DFT results

crystal	symmetry	system	functional	remark	result	expt.
HfO2:(Ta,N) in the polar Pca2₁ phase, 6.25% cation-site Ta and 3.12% anion-site N	-	stress-free, Hf30Ta2O62N2 SQS supercell, one configuration	HSE06	not checked against measurements	unit-cell parameter a 5.243 Å; b lattice parameter 5.024 Å; c-axis lattice parameter 5.058 Å	-
polar orthorhombic (Pca21) HfO2 with In on 3.12% of the cation sites and Ta on 3.12% of the cation sites	-	stress-free, one quasi-random Hf30InTaO64 cell	LDA	not checked against measurements	unit-cell parameter a 5.183 Å; b lattice parameter 4.976 Å; c-axis lattice parameter 4.999 Å	-
GaN:Zn (layered hexagonal, planarity enforced, Zn = 12.5% of cations, compensating V_N = 4.17% of N sites)	-	stress-free, Ga42Zn6N46 SQS supercell, one configuration	r²SCAN+rVV10	not checked against measurements	unit-cell parameter a 3.333 Å; c-axis lattice parameter 4.641 Å	-
wurtzite AlN with Zn on 16.7% of the cation sites and Ti on 16.7% of the cation sites	-	(0001) film at -3% biaxial strain, one quasi-random Al32Zn8Ti8N48 cell	r²SCAN+rVV10	not checked against measurements	unit-cell parameter a 3.069 Å; c-axis lattice parameter 5.145 Å	-
Y-substituted wurtzite Al0.67Sc0.33N (16.7% cation-site substitution)	-	(0001) film, ε_xx = ε_yy = 0%, single SQS cell (Al24Sc16Y8N48)	LDA	not checked against measurements	unit-cell parameter a 3.392 Å; c-axis lattice parameter 4.883 Å	-
polar orthorhombic (Pca21) ZrO2 with La on 12.5% of the cation sites and compensating vacancies on 3.12% of the O sites, with the dopants filling adjacent cation planes in turn, normal to the polar phase's a axis	-	stress-free, Zr28La4O62 cell	r2SCAN	not checked against measurements; a more distorted form of the stress-free polar phase is lower	unit-cell parameter a 5.324 Å; b lattice parameter 5.162 Å; c-axis lattice parameter 5.161 Å	-
wurtzite Al0.67Sc0.33N with 8.33% Zn and 8.33% Ti on the cation sublattice	-	stress-free, Al24Sc16Ti4Zn4N48 SQS supercell, one configuration	r²SCAN+rVV10	not checked against measurements	unit-cell parameter a 3.304 Å; c-axis lattice parameter 4.968 Å	-
B-substituted wurtzite Al0.67Sc0.33N (16.7% cation-site substitution)	-	(0001) film, ε_xx = ε_yy = +1%, single SQS cell (Al24Sc16B8N48)	r2SCAN	not checked against measurements	unit-cell parameter a 3.253 Å; c-axis lattice parameter 4.833 Å	-
HfO2 (polar orthorhombic Pca2₁) doped with Ba on 9.38% of the cation sublattice and charge-balanced by vacancies on 4.69% of O sites	-	stress-free, Hf29Ba3O61 SQS supercell, one configuration	r2SCAN	not checked against measurements; a more distorted form of the stress-free polar phase is lower	unit-cell parameter a 5.299 Å; b lattice parameter 5.067 Å; c-axis lattice parameter 5.154 Å	-
layered hexagonal (held flat) Al0.67Sc0.33N with B on 8.33% of the cation sites	-	clamped to the wurtzite phase's (0001) plane at +2% biaxial strain, one quasi-random Al28Sc16B4N48 cell	r2SCAN	not checked against measurements	unit-cell parameter a 3.312 Å; c-axis lattice parameter 4.517 Å	-
a random fcc Cu0.833Ga0.167 alloy	-	-	r2SCAN	-	a-axis lattice parameter 3.632 Å; average Cu-Cu bond length 2.563 Å; mean Cu-Ga bond length 2.568 Å; average Ga-Ga bond length 2.724 Å	-
polar orthorhombic (Pca21) Hf0.5Zr0.5O2 with Ga on 6.25% of the cation sites, Sc on 6.25% of the cation sites and compensating vacancies on 3.12% of the O sites	-	stress-free, one quasi-random Hf14Zr14Ga2Sc2O62 cell	LDA	not checked against measurements; a more distorted form of the stress-free polar phase is lower	unit-cell parameter a 5.182 Å; b lattice parameter 4.993 Å; c-axis lattice parameter 5.014 Å	-
germanium-doped rocksalt GaN, dopant site fraction 6.25%, compensating cation-vacancy site fraction 2.08%	-	stress-free, Ga44Ge3N48 SQS supercell, one configuration	LDA	not checked against measurements	unit-cell parameter a 4.181 Å	-
HfO2 (polar orthorhombic Pca2₁) doped with Pr on 6.25% of the cation sublattice and charge-balanced by vacancies on 1.56% of O sites	-	stress-free, Hf30Pr2O63 SQS supercell, one configuration	HSE06	not checked against measurements	unit-cell parameter a 5.276 Å; b lattice parameter 5.060 Å; c-axis lattice parameter 5.103 Å	-
Pd2B	Pnnm	-	RPBE	-	a-axis lattice constant 4.8155 Å; b lattice parameter 5.1801 Å; c-axis lattice parameter 3.1785 Å	a = 4.692, b = 5.127, c = 3.11 Å (diffraction, on the paper's own axes)
B-substituted wurtzite GaN (8.33% cation-site substitution)	-	stress-free, Ga44B4N48 SQS supercell, one configuration	r2SCAN	not checked against measurements	unit-cell parameter a 3.132 Å; c-axis lattice parameter 5.103 Å	-
zinc blende AlN co-doped with 12.5% Zn and 12.5% Zr on the cation sites	-	stress-free, Al36Zn6Zr6N48 SQS supercell, one configuration	LDA	not checked against measurements	unit-cell parameter a 4.437 Å	-
ZrO2 (polar orthorhombic Pca2₁) doped with Mg on 3.12% of the cation sublattice and charge-balanced by vacancies on 1.56% of O sites	-	(001) film, ε_xx = ε_yy = -1%, single SQS cell (Zr31MgO63)	LDA	not checked against measurements	unit-cell parameter a 5.151 Å; b lattice parameter 4.964 Å; c-axis lattice parameter 5.077 Å	-
wurtzite AlN with Ca on 16.7% of the cation sites and Si on 16.7% of the cation sites	-	(0001) film at -1% biaxial strain, one quasi-random Al32Ca8Si8N48 cell	r2SCAN	not checked against measurements	unit-cell parameter a 3.154 Å; c-axis lattice parameter 5.120 Å	-
scandium- and fluorine-doped TiO2 anatase (2 Sc in place of titanium and 2 F in place of oxygen in 8 formula units)	-	lowest-energy configuration in the search, zero-stress geometry, symmetry C2/m, a ≤ b along the parent anatase axes	LDA	not checked against measurements	cell parameter a 3.773 Å; b-axis lattice constant 3.811 Å; c-axis lattice constant 9.726 Å; formula unit volume V_fu 34.96 Å3; maximum deviation from 90° of the angles between lattice vectors 1.1 degrees	-
BeO in the B4 (wurtzite) structure	-	under no external stress	r2SCAN	-	unit-cell parameter a 2.691 Å; c-axis lattice parameter 4.371 Å	-
BaAlGeF	No. 129	-	r2SCAN	-	a-axis lattice constant 4.227 Å; c-axis lattice parameter 9.894 Å	-
perovskite SrTiO3 with 1 La for Sr and 1 Al for Ti in 4 formula units	-	lowest arrangement found, (110) film at +2% biaxial strain, space group P1, pseudocubic axes a ≤ b	LDA	not checked against measurements; for one orientation of the dopants	cell parameter a 3.835 Å; b-axis lattice constant 3.835 Å; c-axis lattice constant 3.902 Å; formula unit volume V_fu 57.35 Å3; average inter-octahedral bond angle at the shared anions 169.5 degrees; maximum deviation from 90° of the angles between lattice vectors 2.0 degrees	-
wurtzite-type Zn0.67Mg0.33O containing Zr at 2.08% of cation sites and charge-balancing cation vacancies at 2.08% of cation sites	-	stress-free, Zn30Mg16ZrO48 SQS supercell, one configuration	LDA	not checked against measurements	unit-cell parameter a 3.231 Å; c-axis lattice parameter 5.045 Å	-